At the HSE06+D3(BJ) level, Hf3S2Se3Te (space group P3m1, no. 156) (ε_biax = -0.8% in the (0001) plane) shows a volume of 23.3 Å³/atom.
At the HSE06 level, TiRhAl4 (space group Cmmm) shows a volume of 18.3 Å³/atom.
At the PET-MAD-S 1.6+D3(BJ) (machine-learned potential) level, RbSiH2 (space group C2, no. 5) (ε_biax = +1% in the (100) plane) shows a volume of 24.7 Å³/atom.
Experiment gives NaInS2 (R-3m) a volume of 20.76 Å³/atom (diffraction). At the SOGGA11 level, NaInS2 (space group P-3m1, no. 164) shows a volume of 22.1 Å³/atom.